Na₂RbOCl (P4/mbm) by MACE-MPA-0+D3(BJ) (machine-learned potential) (remark: doubtful) -> average volume per atom 23.1 Å³ per atom
RhKSe₂ (R3m), -1.5% biaxial strain parallel to (0001) by PBEsol -> average volume per atom 22.1 Å³ per atom
PdV₅ (Cmmm) by r2SCAN+SOC -> average volume per atom 13.4 Å³ per atom
MoSr₂O₅ (C2), at 6 GPa by r2SCAN -> average volume per atom 15.8 Å³ per atom
Pt4Pd3Si (I4/mmm) by r2SCAN -> average volume per atom 14.7 Å³ per atom
Sr2GeO4 (P21/c) by vdW-DF3-opt2 -> average volume per atom 14.9 Å³ per atom
γ-PbCsI₃ (Pnma) by HSE06 -> average volume per atom 47.5 Å³ per atom; vs experimental value: volume = 44.51 Å³/atom (295 K, diffraction)
orthorhombic SnAg₃, ε_[010] = -0.75%, uniaxial by r2SCAN+SOC -> average volume per atom 18.8 Å³ per atom; vs experimental value: unstrained SnAg3 (Pmmn): volume = 18.49 Å³/atom (diffraction)
Ga₃B₂As₅ (Imm2) by BEEF-vdW -> average volume per atom 19.6 Å³ per atom
Ta3TiCo2 (Fmm2) by EAM (force field) -> average volume per atom 15.7 Å³ per atom
In₄NSb₃ (R3m) by PET-OMAD-S (machine-learned potential) -> average volume per atom 29.3 Å³ per atom
B2 FeCo (Pm-3m) by r2SCAN -> average volume per atom 11.4 Å³ per atom; vs experimental value: volume = 11.66 Å³/atom (diffraction)
CF₅NS₂ (P-1) by MACE-MPA-0+D3(BJ) (machine-learned potential) -> average volume per atom 14.6 Å³ per atom; vs experimental value: volume = 15.72 Å³/atom (diffraction)
TaF4 (I4/mmm) by rVV10 -> average volume per atom 13.2 Å³ per atom
CuCaF₆ (R-3), -1.6% biaxial strain parallel to (0001) by SevenNet-l3i5 (machine-learned potential) -> average volume per atom 13.7 Å³ per atom
Ca2AuP (Fm-3m) by PBEsol -> average volume per atom 21.9 Å³ per atom